DFT results

Compound & Space group & Method & Remark & Result & observed \\
\hline
beta-iron(II) sulphate & - & rVV10 & - & unit-cell parameter a 8.802 Å; lattice parameter b 6.802 Å; c 4.829 Å & a = 8.704, b = 6.801, c = 4.787 Å (293 K, diffraction, on the paper's own axes) \\
Sr2CaWO6 & No. 14 & r2SCAN+D4 & - & atomic volume 14 Å³/atom & volume 13.84 Å³/atom (293 K, diffraction) \\
rocksalt strontium monoxide & No. 225 & DFT (PBE) & of the electrons alone, at long wavelengths & n 1.95; birefringence Δn 0.000 & refractive index 1.802 (extrapolated to infinite wavelength) \\
ZrB12 (zirconium dodecaboride) & No. 225 & DFT (PBEsol) & - & atomic volume 8 Å³/atom & volume 7.82 Å³/atom (293 K, diffraction) \\
LiEuPSe4 & No. 40 & DFT (PBEsol) & - & unit-cell parameter a 9.641 Å; lattice parameter b 9.726 Å; c 7.212 Å & a = 10.559, b = 10.415, c = 6.492 Å (crystal structure refinement, on the paper's own axes) \\
monazite lanthanum(III) phosphate & - & r2SCAN+rVV10 & - & bulk modulus B_0 122 GPa & bulk modulus 99 GPa (monazite) \\
Pd3Si & No. 62 & r2SCAN meta-GGA & - & cohesive energy 4.85 eV atom⁻¹ & - \\
BaFeSi4O10 & No. 130 & BLYP & - & bulk modulus B_0 78 GPa & bulk modulus 62 GPa (gillespite I (tetragonal), single crystal, isothermal, static compression) \\